Calculated properties

When Tl6NbAsSe8 (#215) is calculated with PBE, the calculated electronic band gap is 0.88 eV.
We ran HSE06 on Hf3SiO8 (Cmmm) (Pmmn order) and found that its calculated electronic band gap is 4.43 eV.
When ordered InSb0.25As0.75 (#156) (-0.8% isotropic strain within the (0001) plane) is calculated with PBEsol0, the calculated electronic band gap is 0.74 eV.
When BaSrZr2O6 (#38) (+1.5% uniaxial deformation along [010]) is calculated with PBE, the calculated electronic band gap is 3.25 eV.
When Zr3N4 (#220) is calculated with HSE06@PBE, the calculated electronic band gap is 2.73 eV. Measurements on Zr3N4 (phase not stated) find a band gap of 2.2 eV (approximate value).
When ZrSnPtSe6 (#146) (-0.8% isotropic strain within the (0001) plane) is calculated with rev-vdW-DF2, the calculated electronic band gap is 0.51 eV.
We ran rSCAN on L1₂-ordered AgPt3 and found that its calculated electronic band gap is 0.00 eV.
When spinel MgTi2O4 is calculated with revPBE, the calculated electronic band gap is 0.00 eV.
When Mg8S4Se3Te (P3m1) is calculated with B3LYP, the calculated electronic band gap is 2.67 eV.
When Sn2TiTaO6 (#25) is calculated with r²SCAN+rVV10 (remark: doubtful: a missing or small moment may come from starting with too little spin, or none), the calculated electronic band gap is 0.00 eV.
When VZr2S3Se3 (#156) is calculated with PBE+D3(BJ), the calculated electronic band gap is 0.00 eV.
We ran HSE06 on La2Si2O7 (#11) (+0.5% isotropic strain within the (001) plane) and found that its calculated electronic band gap is 6.68 eV.
When Ba2TiSnO6 (P4/mmm) (-2% biaxial strain in the (001) plane) is calculated with PBE, the calculated electronic band gap is 2.44 eV.
We ran PBEsol on Ca2HfZrO6 (#225) and found that its calculated electronic band gap is 3.44 eV.
We ran HSE06@PBE on β-Ge3N4 (#176) (+1.6% uniaxial deformation along [0001]) and found that its calculated electronic band gap is 3.20 eV.
We ran GW (G0W0 from PBE) on BaTiO3 (Amm2) (-1.6% biaxial strain in the (001) plane) and found that its calculated electronic band gap is 3.60 eV. Experiment gives unstrained BaTiO3 (tetragonal, P4mm) a band gap of 3.3 eV.
When Ag2LiCl2Br (#156) is calculated with revPBE, the calculated electronic band gap is 1.90 eV.
When SrFe2HfO6 (#146) (+3% isotropic strain within the (0001) plane) is calculated with r²SCANh, the calculated electronic band gap is 3.13 eV.
We ran PBEsol on LaAsO4 (#141) (at a pressure of 16 GPa) and found that its calculated electronic band gap is 4.44 eV.
When rock-salt RbBr (Fm-3m) is calculated with HSE06, the calculated electronic band gap is 5.41 eV. Measurements on RbBr (Fm-3m) find a band gap of 7.4 eV (rocksalt).
We ran vdW-DF-cx on NaSi (Fm-3m) and found that its calculated electronic band gap is 0.00 eV.
When a 2D slab of GeSe (biaxially strained in plane by -0.5%) is calculated with HSE06, the calculated electronic band gap is 3.05 eV.
We ran PBE on Ba2CuO2Te (#123) (+1% uniaxial deformation along [001]) and found that its calculated electronic band gap is 0.00 eV.
We ran HSE06@PBE on In2AlP2As (#44) (-3% strain along the [010] axis, no transverse cell relaxation) and found that its calculated electronic band gap is 1.86 eV.
We ran PBE on BaMgOTe (#160) and found that its calculated electronic band gap is 1.15 eV.
When Cr2MnP3 (#164) is calculated with PBEsol, the calculated electronic band gap is 0.00 eV.
We ran GW (G0W0 from PBE) on CuAu-ordered Ga0.5Al0.5N (under biaxial strain of -1.5% in the (110) plane, other dimensions fixed) and found that its calculated electronic band gap is 4.07 eV.
When B2NP (#156) (-1% uniaxial deformation along [1-100]) is calculated with GFN1-xTB (tight binding), the calculated electronic band gap is 1.16 eV.
We ran HSE06 on Mg3Zn2O5 (R-3m) and found that its calculated electronic band gap is 4.72 eV.
We ran AM05 on MgCu2HfO4 (P-6m2) and found that its calculated electronic band gap is 0.00 eV.
When perovskite BaZrS3 (Pnma) (+2% biaxial strain in the (100) plane) is calculated with r2SCAN, the calculated electronic band gap is 1.10 eV. Measurements on unstrained BaZrS3 (Pnma) find a band gap of 1.94 eV (powder).
When RbFeH4 (P4/mmm) is calculated with r2SCAN (remark: not the ground state), the calculated electronic band gap is 0.00 eV.